Calculated properties

## RbBeCl3 (Cmc21, #36), +0.8% uniaxial deformation along [001]
HISS results
computed band-gap energy: 7.38 eV

## Ba2Cd3AuGe4 (C222)
PBEsol results
K0: 60 GPa

## Dy2AsO2 (I4/mmm, #139), fixed Sc2AsO2 cell
HSE06 results
computed band-gap energy: 0.00 eV

## wurtzite AlSb (P63mc), +1.5% biaxial strain in the (0001) plane
r2SCAN results
volume: 30.3 Å³ per atom
measured: unstrained AlSb (F-43m): volume 28.86 Å³/atom (diffraction)

## Zr2CN (P63/mmc, #194)
MACE-MPA-0 (machine-learned potential) results
volume: 12.9 Å³ per atom

## Si5C2Ge3 (R3m), at 6 GPa
r2SCAN+SOC results
volume: 15.7 Å³ per atom

## AgCu2AsTe4 (I-42m, #121), +1.6% (001) biaxial strain
PET-OMAD-S (machine-learned potential) results
minimum optical phonon frequency ω_min at the Γ point (imaginary modes negative): 32.84 cm-1

## ordered ZnSe0.4Te0.6 (I-4m2, #119)
PBEsol results
stiffness matrix element C13: 44.26 GPa
stiffness matrix element C33: 75.84 GPa
stiffness matrix element C44: 34.04 GPa
Poisson's ratio (Hill): 0.300
polycrystalline longitudinal sound velocity: 3.988 km/s
transverse wave speed cT in a polycrystalline solid: 2.132 km/s

## ordered Hf0.5Zr2Ti0.5Sn (C2/m, #12)
r2SCAN results
heat of formation: -0.34 eV per atom

## ordered Hg0.25Zn0.75S0.75Te0.25 (R3m, #160), +0.8% uniaxial deformation along [1-100]
PET-MAD-S 1.6+D3(BJ) (machine-learned potential) results
volume: 22.6 Å³ per atom

## WNi2 (P6/mmm)
RPA@r2SCAN results
heat of formation: 0.03 eV per atom

## Cu3Au-type TiZn3
PET-OMAD-S (machine-learned potential) results
arithmetic mean of the Voigt and Reuss shear moduli: 49.04 GPa
Young's modulus (Voigt–Reuss–Hill average): 125.0 GPa
stiffness matrix element C11: 126.3 GPa
stiffness matrix element C12: 75.52 GPa
stiffness matrix element C44: 76.03 GPa
Poisson's ratio (Hill): 0.275

## WPt2Cu (Pmmm)
HSE06 results
transverse wave speed cT in a polycrystalline solid: 2.500 km/s
θD from the mean sound velocity: 342.4 K

## ordered In0.25Ga0.75P0.25Sb0.5As0.25 (Pmm2, #25)
HSE06 results
computed band-gap energy: 0.47 eV

## MnRh2Al3 (P4/mmm, #123), +2% (110) biaxial strain
r2SCAN results
near-Fermi-level density of states (DOS, window half-width ≈ 0.2 eV): 0.288 states/eV per atom
spin polarization near EF: -12.51 %
maximum local spin moment: 3.136 μB
E_strained − E_unstrained: 9.546 meV atom⁻¹
mean biaxial stress (tension positive): 5.346 GPa

## ScZrW4 (F-43m, #216)
HSE06 results
K0: 214 GPa

## YPt2Zn (P4/mmm, #123)
r2SCAN results
remark: without LO-TO splitting
ω_max(Γ): 208 cm-1

## Zr3S3Se2Te (R3, #146)
r2SCAN+D3(BJ) results
minimum optical phonon frequency ω_min at the Γ point (imaginary modes negative): 68.74 cm-1

## CsCl-type KH (Pm-3m), +1.2% biaxial strain in the (001) plane
PBEsol results
remark: without LO-TO splitting
ω_max(Γ): 403 cm-1

## Ru4NiAl5 (P4/mmm, #123)
PBEsol results
heat of formation: -0.66 eV per atom

## LuTaO4 (lutetium tantalate) (Cmcm, #63)
PBEsol results
me*: 0.52 m_0

## InGa2P2Sb (Cm)
r2SCAN results
mean separation ⟨d⟩ between gallium and its 4 closest neighbors: 2.492 Å

## SrGeO2 (Pmmn, #59)
r2SCAN results
minimum optical phonon frequency ω_min at the Γ point (imaginary modes negative): 65.70 cm-1
average electronic part of the relative permittivity: 3.621
n_avg (long-wavelength limit, mean over directions): 1.903

## RbSnAs (R3m)
PET-MAD-S 1.6 (machine-learned potential) results
K0: 29 GPa